Compound, Space group, System, Method, Remark, Result, experiment
arsenic(III) oxide (As2O3), R3m, uniaxial strain ε = -3% along [1-100], SCAN+rVV10, -, volume 17.5 Å³ per atom, unstrained As2O3 (P21/c): volume 15.41 Å³/atom (diffraction)
ZrHfCu, I4mm, -, optB86b-vdW, -, density of states within about 0.2 eV of the Fermi level 0.563 states/eV per atom; mean Fermi velocity 3.869 10⁵ m/s, -
Ba3SrZn3H14, P31m, -, r2SCAN, -, theoretical band gap 1.45 eV, -
scandium(III) selenide (Sc2Se3), Fddd, -, r2SCAN, doubtful, electron effective mass 0.44 electron masses, -
Bi1 Sc5 Se4, Immm, -, PBEsol, -, volume 20.9 Å³ per atom, -
Ir1 Mn1 O4, P2/m, "+2% biaxial strain in (100), no Poisson relaxation", HSE06, doubtful, magnetic moment 0.33 μB per atom, -
L10 VRh, -, P = 12 GPa, PBEsol, -, density of states within about 0.2 eV of the Fermi level 1.018 states/eV per atom; mean Fermi velocity 4.683 10⁵ m/s, -
Co6 Ge4 Pt1, P3m1, +3% equibiaxial strain in (0001), TASK, -, density of states within about 0.4 eV of the Fermi level 0.878 states/eV per atom; spin polarisation near the Fermi level -64.98 %; largest spin moment on one atom 2.010 μB, -